| formula | symmetry | case | method | remark | result | lab value |
|---|---|---|---|---|---|---|
| Ti2CuAl | P4/mmm | - | PET-OMat-S (machine-learned potential) | - | Hill shear modulus 48.41 GPa; Young's modulus (Voigt–Reuss–Hill average) 127.4 GPa; C11 150.6 GPa; C12 92.89 GPa; C13 100.8 GPa; C33 146.6 GPa | - |
| PdSe (palladium(II) selenide) | P42/mmc | - | DFT (PBEsol) | without LO-TO splitting | ω_max(Γ) 276 cm⁻¹ | - |
| AlBP2 | P-4m2 | -2.25% biaxial strain in the (110) plane | GW (G0W0 from PBE) | doubtful: the step to a band edge, which was taken from another method's bands, may not hold here | calculated VBM–CBM gap 1.13 eV | - |
| TiTaCN | P3m1 | - | DFT (PBEsol) | - | direction-averaged ρλ 15.12 10⁻¹⁶ Ω m²; ab-plane ρ × λ 21.86 10⁻¹⁶ Ω m²; c-axis resistivity scaling figure of merit (ρ_0λ) 9.352 10⁻¹⁶ Ω m²; polycrystalline Poisson's ratio ν (Hill average) 0.273; longitudinal sound speed in the polycrystalline material 7.098 km s⁻¹; v_t (polycrystal) 3.969 km s⁻¹ | - |
| defect chalcopyrite zinc aluminum selenide | - | - | PET-OMAD-S (machine-learned potential) | without LO-TO splitting | ω_max(Γ) 374 cm⁻¹ | - |
| GaAl2NP2 | P3m1 | -0.75% biaxial strain in the (0001) plane | DFT (PBEsol) | without LO-TO splitting | ω_max(Γ) 576 cm⁻¹ | - |
| rutile germania | P42/mnm | +1.5% biaxial strain in the (001) plane, other dimensions held | HSE06@PBE | - | calculated VBM–CBM gap 3.09 eV | unstrained GeO2 (rutile, P42/mnm): band gap = 4.68 eV (10 K, optical absorption) |
| Ru3Rh | P-6m2 | - | DFT (PBEsol) | - | lowest optical-branch frequency at the BZ center (negative for an imaginary mode) 129.8 cm⁻¹ | - |
| AlB3N4 | P-43m | - | DFT (PBE) | - | longitudinal sound speed in the polycrystalline material 13.57 km s⁻¹; v_t (polycrystal) 8.396 km s⁻¹; Debye temperature (elastic) 1436 K | - |
| B1 niobium monocarbide | - | - | DFT (PBEsol) | without LO-TO splitting | ω_max(Γ) 544 cm⁻¹ | zone-centre TO phonon = 17 THz (zone-centre optical mode, TO and LO not distinguished) |
| corundum-type gallium(III) oxide | - | at 12 GPa | DFT (PBEsol) | - | C33 388.8 GPa; C44 97.85 GPa; polycrystalline Poisson's ratio ν (Hill average) 0.324; longitudinal sound speed in the polycrystalline material 7.856 km s⁻¹; v_t (polycrystal) 4.007 km s⁻¹; Debye temperature (elastic) 636.4 K | Ga2O3 (C2/m) at ambient pressure: Debye temperature = 738 K; Ga2O3 (β, C2/m) at ambient pressure: Poisson's ratio = 0.295 (single crystal) |
| Al2PAs | R-3m | - | vdW-DF | - | enthalpy of formation -0.30 eV atom⁻¹ | - |
| MoZrTiN3 | I4mm | - | DFT-LDA | - | electronic DOS in a window of about ±0.2 eV centered on the Fermi energy 0.498 states/eV per atom | - |
| ZrPtGe | F-43m | at 12 GPa | DFT-LDA | - | volume 17.6 Å3/atom | ZrPtGe (Pnma) at ambient pressure: volume = 16.91 Å³/atom (295 K, diffraction) |
| wurtzite cadmium selenide | P63mc | - | CHGNet 0.3.0 (machine-learned potential) | - | volume 29.9 Å3/atom | volume = 28.05 Å³/atom (diffraction) |
| rocksalt cadmium sulphide | - | - | DFT (PBEsol) | - | K_0 84 GPa | CdS (wurtzite, P63mc): bulk modulus = 62.7 GPa |
| CdSc2Se4 | I-4 | - | PET-OMAD-S (machine-learned potential) | - | K_0 22 GPa | - |
| TiWN | P4/nmm | - | PW91 | - | electronic DOS in a window of about ±0.2 eV centered on the Fermi energy 0.857 states/eV per atom | - |
| NbVC | P3m1 | - | PET-OMat-S (machine-learned potential) | - | enthalpy of formation -0.45 eV atom⁻¹ | - |
| CaMgSi2O6 | R-3 | - | DFT (PBEsol) | - | C33 217.5 GPa; C44 36.19 GPa; polycrystalline Poisson's ratio ν (Hill average) 0.256; longitudinal sound speed in the polycrystalline material 8.586 km s⁻¹; v_t (polycrystal) 4.920 km s⁻¹; Debye temperature (elastic) 727.2 K | CaMgSi2O6 (C2/c): Debye temperature = 662 K (298 K, from elastic constants); CaMgSi2O6 (diopside, C2/c): Poisson's ratio = 0.26, longitudinal speed of sound = 8.06 km/s (298 K, Voigt-Reuss-Hill average), transverse speed of sound = 4.39 km/s |
| γ-copper(I) bromide | F-43m | - | DFT (PBEsol) | - | calculated VBM–CBM gap 0.42 eV | band gap = 3.07 eV (1.6 K) |
| NaSnN | P63mc | - | PET-OMAD-S (machine-learned potential) | - | K_0 56 GPa | - |
| TiMoGe | R3m | - | MACE-MPA-0 (machine-learned potential) | doubtful: it relaxed to a cell whose proportions differ from the given one's by over 8% | lowest optical-branch frequency at the BZ center (negative for an imaginary mode) -40.78 cm⁻¹ | - |
| InAlP2 | P3m1 | - | DFT (PBEsol) | - | mass density 3.708 g/cm^3; average nearest-neighbor distance 2.412 Å; a-axis length 3.999 Å; cell parameter along the c axis 6.587 Å; mean distance d_avg of the 4 nearest atoms from the In site 2.512 Å | - |